CO2 (P3221)
functional: SevenNet-l3i5+D3(BJ) (machine-learned potential)
cell volume per atom: 7.5 A^3/atom
measured: CO2 (Pa-3): volume = 14.82 Å³/atom (150 K, diffraction)

AuScTe₂ (P-3m1)
functional: DFT (LDA)
cell volume per atom: 24.0 A^3/atom

GeGa₂Sb₂S₇ (P3m1)
functional: r2SCAN+rVV10
cell volume per atom: 21.1 A^3/atom

AgAl₅Se₈ (F-43m)
functional: PET-MAD-S 1.6 (machine-learned potential)
cell volume per atom: 21.9 A^3/atom